Computed values

Crystal & Space group & System & Method & Remark & Result & observed \\
\hline
V6RhSi & Pm-3 & Sn substituting for Si, 1 in 4 & rev-vdW-DF2 & - & near-Fermi-level density of states (DOS, window half-width ≈ 0.4 eV) 1.129 states/eV per atom & - \\
CaCoTeO5(110) & C2/c & 10.1 Å film & HSE06 & - & computed band gap 3.03 eV & - \\
NiPtF6 & R-3 & - & PBEsol & - & unit-cell parameter a 4.917 Å; c-axis lattice parameter 13.58 Å & a = 5.005 Å (X-ray diffraction) \\
YbHgSn & P63mc & (11-20) surface, 9.6 Å film & HSE06 & doubtful: the cells may differ in a second way, such as a distortion that only some of them made, so their differences needn't come from the stated change & near-Fermi-level density of states (DOS, window half-width ≈ 0.2 eV) 0.420 states/eV per atom & - \\
SrMnF6(11-20) & R-3m & 7.1 Å film & PBEsol & - & computed band gap 2.39 eV & - \\
Zr3Ti2Ag(110) & P4/mmm & 6.5 Å film & WC & - & work function Φ 3.32 eV & - \\
PdCrO4(100) & Cmmm & 9.4 Å film & r²SCAN & - & near-Fermi-level density of states (DOS, window half-width ≈ 0.2 eV) 0.353 states/eV per atom; spin polarization P close to the Fermi level 83.75 %; largest local magnetic moment (spin contribution) 2.106 μ_B & - \\
Au6Ag5Ge(001) & Immm & 6.1 Å film & r²SCAN+SOC & - & near-Fermi-level density of states (DOS, window half-width ≈ 0.2 eV) 0.299 states/eV per atom & - \\
Ti5Ru4Al & P4/mmm & - & PBEsol & - & formation energy from the elements -0.66 eV/atom & - \\
Ga3AlSeTe5 & Cm & - & HSE06 & - & average volume per atom 31.5 Å³/atom & - \\
Pd9CuIn2 & P4/mmm & neutral In vacancy, 24-atom cell & BEEF-vdW & - & near-Fermi-level density of states (DOS, window half-width ≈ 0.4 eV) 0.934 states/eV per atom & - \\
NaLiTeF6 & P312 & - & WC & - & directionally averaged hole effective mass (harmonic mean) 1.998 m_e; ω_max(Γ) of the simulation cell 483.7 1/cm & - \\